DFT results

Task: estimate the PET-OMat-S (machine-learned potential) result for LaAgCdAs2 (P3m1).
Answer: formation energy -0.69 eV per atom

Experimentally, Mg2Cu (Fddd) has a formation enthalpy of -29.41 kJ/mol (calorimetry).
Task: estimate the HSE06 result for hexagonal Mg2Cu (P6_3/mmc) (remark: doubtful: it includes the strain energy of another functional's geometry).
Answer: formation energy -0.04 eV per atom

Q: What does RPA@r²SCAN give for IrRhAl2 (Fm-3m)?
A: The formation energy is -1.06 eV per atom.

Task: estimate the r2SCAN result for tetragonal RbCsMgBr2Cl2 (I4mm).
Answer: formation energy -2.16 eV per atom

Task: estimate the r2SCAN result for Sr2Bi2O2S3 (C2/m).
Answer: formation energy -1.73 eV per atom

Task: estimate the PBEsol result for tetragonal BaYSb (P4/nmm).
Answer: formation energy -0.84 eV per atom

Task: estimate the r2SCAN result for orthorhombic ScGa2AlN4 (Amm2).
Answer: formation energy -1.14 eV per atom

Task: estimate the PBEsol result for In3GaPAs3 (Amm2).
Answer: formation energy -0.20 eV per atom

Q: What does PBEsol give for tetragonal SrCu2In2 (I4/mmm)?
A: The formation energy is -0.20 eV per atom.

Q: What does r2SCAN give for Ti2P (P-62m)?
A: The formation energy is -1.16 eV per atom.

Task: estimate the LDA result for rhombohedral MgCdZn5Se7 (R3m) (remark: doubtful: it includes the strain energy of another functional's geometry).
Answer: formation energy -0.70 eV per atom

Q: What does PBEsol give for rhombohedral Ba2NBr (R-3m)?
A: The formation energy is -1.36 eV per atom.